First-principles data

rock-salt SrS (space group Fm-3m) | r2SCAN | volume: 27.7 Å³/atom [measured: volume 27.26 Å³/atom (diffraction)]
B2 PdCu | r2SCAN | volume: 13.2 Å³/atom [measured: volume 13.34 Å³/atom (diffraction)]
tetragonal SrRh2Ge2 (strontium rhodium germanide) (space group I4/mmm) | PET-MAD-S 1.6 (machine-learned potential) | volume: 19.2 Å³/atom
tetragonal Ta-Mo compound TaMo2 (space group I4/mmm) | LDA | volume: 15.7 Å³/atom
trigonal SrGaSiH (space group P3m1) | PBEsol | volume: 18.0 Å³/atom [measured: volume 19.00 Å³/atom (diffraction)]
Heusler LiAg2Sn | PET-OMat-S (machine-learned potential) | volume: 18.8 Å³/atom [measured: volume 17.90 Å³/atom (293 K, diffraction)]
fluorite-type LuH2 (space group Fm-3m) | PBE | volume: 10.5 Å³/atom [measured: volume 10.62 Å³/atom (diffraction)]
cubic YB6 (yttrium boride) (space group Pm-3m) | AM05 | volume: 9.7 Å³/atom
hexagonal CaScSiH (space group P-6m2) | LDA | volume: 17.9 Å³/atom
tetragonal MgAlSi (magnesium aluminum silicide) (space group P4/nmm) | PBE+D3(BJ) | volume: 17.3 Å³/atom
tetragonal BPSe4 (space group I-4) | PET-OMAD-S (machine-learned potential) | volume: 22.2 Å³/atom
hexagonal LaAuGe (lanthanum gold germanide) (space group P63mc), [0001] axis strained uniaxially by +1.6% | r2SCAN | volume: 24.1 Å³/atom [measured: unstrained LaAuGe (P63mc): volume 23.45 Å³/atom (diffraction)]
trigonal BAl2N3 (space group P-3m1) | PBEsol | volume: 7.3 Å³/atom
rhombohedral KYO2 (potassium yttrium oxide) (space group R-3m) | PET-OMAD-S (machine-learned potential) | volume: 15.7 Å³/atom
half-Heusler ScNiSb (space group F-43m) | PET-OMAD-S (machine-learned potential) | volume: 18.3 Å³/atom
δ-TiN, 10 GPa | r2SCAN | volume: 9.2 Å³/atom [measured: TiN (Fm-3m) at ambient pressure: volume 9.49 Å³/atom (diffraction)]
tetragonal Ti2NbCN2 (space group I4mm) | r2SCAN | volume: 10.2 Å³/atom
tetragonal ordered Mg0.75Zn0.25O (space group I4/mmm) | PBEsol | volume: 9.4 Å³/atom
L12 ScAl3 (space group Pm-3m) | LDA | volume: 16.3 Å³/atom
tetragonal Pt-Ga compound Pt3Ga (space group I4/mcm) | PET-OMAD-S (machine-learned potential) | volume: 14.7 Å³/atom [measured: Pt3Ga (P4/mbm): volume 14.76 Å³/atom (diffraction)]
fcc Cu, ε_biax = -1.6% in the (001) plane | PBEsol | volume: 11.2 Å³/atom [measured: unstrained Cu (Fm-3m): volume 11.79 Å³/atom (293 K, diffraction)]
CrB-type VB (space group Cmcm) | LDA | volume: 8.7 Å³/atom [measured: volume 9.16 Å³/atom (295 K, diffraction)]
wurtzite SiGe (space group P63mc), +2.4% biaxial strain in the (0001) plane | PBEsol | volume: 22.1 Å³/atom
cubic Fe (space group Fm-3m) | PBEsol (remark: doubtful) | volume: 9.9 Å³/atom [measured: volume 11.58 Å³/atom (diffraction)]
B3 ZnO, [111] axis strained uniaxially by -4.5% | MACE-MPA-0+D3(BJ) (machine-learned potential) | volume: 11.9 Å³/atom [measured: unstrained ZnO (P63mc): volume 11.90 Å³/atom (298 K, diffraction)]
MgAg (space group R-3m) | PBE+D4 | volume: 18.2 Å³/atom [measured: MgAg (Pm-3m): volume 17.64 Å³/atom (diffraction)]
hexagonal VNb2N3 (vanadium niobium nitride) (space group P-6m2) | PBEsol | volume: 9.9 Å³/atom
fcc Ir | PBEsol | volume: 14.1 Å³/atom [measured: volume 14.15 Å³/atom (diffraction)]
Zr3NbN4 (space group P4/mmm) | PET-OMat-S (machine-learned potential) | volume: 11.9 Å³/atom
trigonal Ag-In compound Ag3In (space group P-3m1) | LDA | volume: 17.7 Å³/atom [measured: Ag3In (Pm-3m): volume 17.79 Å³/atom (diffraction)]
tetragonal NaAlSi (sodium aluminum silicide) (space group P4/nmm), ε_biax = -2% in the (001) plane | SevenNet-0 (machine-learned potential) | volume: 20.9 Å³/atom [measured: unstrained NaAlSi (P4/nmm): volume 21.03 Å³/atom (diffraction)]
fluorite-type PtIn2 | r2SCAN | volume: 21.9 Å³/atom [measured: volume 21.48 Å³/atom (diffraction)]